Calculated properties

PET-OMat (a learned potential that was trained on PBE), at its own relaxed structure and not DFT's run on anglesite (lead(II) sulfate) in Pnma finished: volume = 13.9 Å³ per atom
RPBE run on antifluorite diberyllium boride finished: lattice constant a = 4.603 Å [observed: a = 4.661 Å (fluorite type)]
r2SCANh run on barium sulfate in Pnma finished: calculated band gap = 7.98 eV
revPBE+D3 run on thallium arsenic selenide in R3m finished: isotropic shear modulus = 9.54 GPa, isotropic Young's modulus = 25.2 GPa, isotropic Poisson's ratio = 0.322, elastic constant C11 = 37.0 GPa, elastic constant C12 = 13.9 GPa, elastic constant C13 = 18.9 GPa [observed: C11 33.9 GPa (acoustic velocity)]
PBE0 run on perovskite lanthanum scandate finished: calculated least direct gap = 6.63 eV [observed: band gap 6.0 eV (onset of optical conductivity)]
PBE+D3 run on Pb₃BiV₃O₁₂ in Cc finished: lattice constant a = 10.810 Å, lattice constant b = 15.285 Å, lattice constant c = 9.356 Å, cell angle β = 125.29 degrees
vdW-DF2 run on L21 Ni₂MnSn finished: net moment = 1.02 μB per atom [observed: saturation moment per atom 1.012 μB (saturation magnetisation)]
GGA-PBEsol run on cubanite (CuFe2S3) in Pnma (remark: it relaxed far from the starting structure) finished: volume = 14.8 Å³ per atom [observed: volume 18.68 Å³/atom (diffraction)]